DFT results

compound  symmetry  system  functional  remark  formation energy per atom [eV per atom]  measured
Sn3GeO4  Cm  -  DFT-PBEsol  doubtful: it includes the strain energy of another functional's geometry  -1.16  -
GaInO3  R3m  -  DFT (r2SCAN)  doubtful: it includes the strain energy of another functional's geometry  -1.62  -
Pb2Zr2N3F3  Pmmm  -  SevenNet-l3i5 (machine-learned potential)  -  -1.47  -
MgZn₂O₃  No. 8  Cm order with 44% unlike pairs  rVV10  doubtful: it includes the strain energy of another functional's geometry  -1.99  -
HfWO₅  No. 26  -  r2SCAN+rVV10  doubtful: it includes the strain energy of another functional's geometry  -2.69  -
Ca₂Cl₃Br  No. 156  -  PBE+D3(BJ)  -  -2.49  -
ZrGeSiO₆  No. 3  -  SCAN  -  -2.74  -
EuHgCl₄  No. 88  -  PBE+U  -  -1.93  -
AgInSe₂  No. 156  -  DFT-PBE  -  -0.36  AgInSe2 (I-42d): formation enthalpy -241.8 kJ/mol
HgZnTe₂  No. 156  -  DFT-PBE  -  -0.29  -
Hf3CN2  Cmmm  -  DFT (r2SCAN)  -  -1.69  -
ZrSi₃Ge₄  No. 156  -  SevenNet-0 (machine-learned potential)  -  0.08  -
HgCdSTe  No. 156  -  DFT (LDA)  -  -0.33  -
NbFeP  F-43m  -  PET-OMat-S (machine-learned potential)  -  -0.67  -
YLuSi₂O₇  No. 5  -  DFT-PBE  -  -3.17  -
Rb₂K₂PCl  No. 166  -  DFT-PBE  -  -0.73  -
AlGaAs₂  No. 6  -  PET-OMAD-S (machine-learned potential)  -  -0.36  -
rutile TaO₂  No. 136  -  DFT-PBEsol  doubtful: it includes the strain energy of another functional's geometry  -2.63  -
Au₂O₃  No. 43  -  vdW-DF-C09  -  -0.14  formation enthalpy -0.027 eV per atom (by differential scanning calorimetry)
PbSrHf2O6  P4mm  -  DFT (LDA)  doubtful: it includes the strain energy of another functional's geometry  -3.32  -
RuCo₂PdSi₈  No. 123  -  MACE-MPA-0 (machine-learned potential)  -  -0.37  -
LaAgOTe  No. 156  -  DFT-PBE  -  -1.50  -
BaPbZr₂O₆  No. 123  -  DFT-PBEsol  -  -2.97  -
alpha-Co₂Si  -  -  DFT (LDA)  doubtful: it includes the strain energy of another functional's geometry  -0.59  formation enthalpy -27.6 kcal/mol (298 K, listed as formation energy)